DFT results

zinc-blende BeTe, under biaxial strain of +1.6% in the (001) plane
functional: PBEsol
B0: 57 GPa
lab value: unstrained BeTe (zinc blende (B3), F-43m): bulk modulus 66.8 GPa (powder, 300 K)

LiHF2 [I4/mcm]
functional: r²SCAN
theoretical Eg: 8.98 eV